Within rMGGAC, FeRh₄La₂Sb₃ (space group P-4m2, tetragonal) is found to have an electronic DOS in a window of about ±0.2 eV centered on the Fermi energy of 0.586 states/eV per atom, a spin polarisation near the Fermi level of -40.67 % and a maximum local spin moment of 3.262 μ_B. Within HSE06, AlGa₂In₄P₇ (space group R3m, rhombohedral) ([1-100] axis strained by +1%, remaining dimensions unchanged) is found to have a theoretical direct gap Eg,dir of 1.509 eV. Within r²SCAN, RhZr₃Hf₃Sb₂ (space group P-62m, hexagonal) is found to have an electronic DOS in a window of about ±0.2 eV centered on the Fermi energy of 0.639 states/eV per atom. Within LDA, AlMg₈ (space group I4/mmm, tetragonal) is found to have an electronic DOS in a window of about ±0.2 eV centered on the Fermi energy of 0.380 states/eV per atom. Within PET-MAD-S 1.6 (machine-learned potential), Ge2Si5C (space group P3m1) (at 6 GPa) is found to have a mean atomic volume of 17.1 A^3/atom. Within r²SCAN, AlInCaSe₄ (space group I-4, tetragonal) (under biaxial strain of +2% in the (100) plane) is found to have an electron band mass of 0.33 m0. wadsleyite (Mg₂SiO₄) (under biaxial strain of +1.2% in the (001) plane) was studied in r²SCAN, where its mean atomic volume equals 9.7 A^3/atom. Experimentally, unstrained Mg2SiO4 (Imma) has a volume of 9.62 Å³/atom (diffraction). Within r²SCAN+rVV10, TiZrK₂O₆ (space group Cm, monoclinic) (uniaxial [100] strain of -0.8%) is found to have an electron band mass of 1.66 m0. Within HSE06, CrMo₂Zr₂C₅ (space group R3m, rhombohedral) ([0001] axis strained by +2%, remaining dimensions unchanged) is found to have a net magnetization of 0.21 μB/atom. Within PET-OMat-S (machine-learned potential), CuHgBeSe₃ (space group Imm2, orthorhombic) is found to have a mean atomic volume of 22.3 A^3/atom. Within r²SCAN, TiMoCN (space group R3m) (at 6 GPa) is found to have a volumetric change of -1.853 %. Ta4Mo3Ir (space group Pmmm) was studied in r²SCAN, where its heat of formation equals -0.36 eV/atom. Ni3Al4 (space group R-3m) was studied in PBEsol, where its mean atomic volume equals 14.3 A^3/atom. Within PBEsol+U, NiPb₂F₆ (space group P-3m1, trigonal) (at the lattice parameters of Ba₂NiF₆) (remark: doubtful) is found to have an electron band mass of 0.92 m0. LiNiLa₂Ge₄ (space group Amm2, orthorhombic) was studied in SevenNet-0 (machine-learned potential), where its lowest ω_opt(Γ) (< 0 if imaginary) equals -55.01 cm-1. BiCaSe₂Br (space group C2/m, monoclinic) was studied in N12, where its reciprocal of the direction-averaged inverse hole effective mass equals 1.863 m0. Ga₂Ru₂Ge (space group P-3m1, trigonal) was studied in AM05 (remark: doubtful: it includes the strain energy of another functional's geometry), where its heat of formation equals -0.21 eV/atom. FeMgLiO₃ (space group Imm2, orthorhombic) (uniaxial [001] strain of +1.5%) was studied in HSE06, where its maximum local spin moment equals 4.165 μ_B. Bi₂HgAgSr₂ (space group P3m1, trigonal) (under biaxial strain of -0.75% in the (0001) plane) was studied in LDA, where its electronic DOS in a window of about ±0.4 eV centered on the Fermi energy equals 0.259 states/eV per atom. Cu3LaAs2 (space group P-3m1) was studied in HSE06, where its theoretical band gap equals 0.00 eV. C20H10N2 (space group P-1) (at 1.5 GPa) was studied in PBEsol+D3, where its electron band mass equals 2.29 m0. Within BEEF-vdW, SiTe₂ (space group Pa-3, cubic) is found to have a heat of formation of 0.27 eV/atom. Ga₂O₃ (space group Pnma, orthorhombic) (uniaxial [100] strain of +0.75%) was studied in r²SCAN+D3(BJ), where its electron band mass equals 0.27 m0. Measurements on unstrained Ga2O3 (beta, monoclinic, C2/m) find an electron mass of 0.28 m_e. AlAg₇ (space group P-1, triclinic) was studied in HSE06, where its electronic DOS in a window of about ±0.2 eV centered on the Fermi energy equals 0.223 states/eV per atom. Within r²SCAN, Zr2HfPdSi4 (space group Pm) (+2.4% uniaxial strain along [100]) is found to have a mean atomic volume of 17.2 A^3/atom. Within rVV10, C₆H₁₀N₄O (space group P-1, triclinic) (pressure: 0.5 GPa) is found to have an electron band mass of 2.53 m0. Within rev-vdW-DF2, La₂AsTe (space group P6₃/mmc, hexagonal) (remark: doubtful: it includes the strain energy of another functional's geometry) is found to have a heat of formation of -1.63 eV/atom. Ga₁₆MgCa₃ (space group Pm, monoclinic) was studied in r²SCAN, where its electronic DOS in a window of about ±0.4 eV centered on the Fermi energy equals 0.176 states/eV per atom. Al₄In₂LuY (space group P4/mmm, tetragonal) was studied in HSE06, where its theoretical band gap equals 0.00 eV. Within HISS, α-MoB₂ (uniaxial [1-100] strain of -1%) is found to have a mean atomic volume of 8.5 A^3/atom. When unstrained MoB2 (P6/mmm) is measured, the volume is 8.36 Å³/atom (diffraction). BaScAgSe3 (space group P21/m) (+0.8% biaxial strain in the (001) plane) was studied in LAK, where its theoretical band gap equals 1.10 eV. Within LAK, Y₅N₃O₃ (space group Pmm2, orthorhombic) is found to have a theoretical direct gap Eg,dir of 2.833 eV.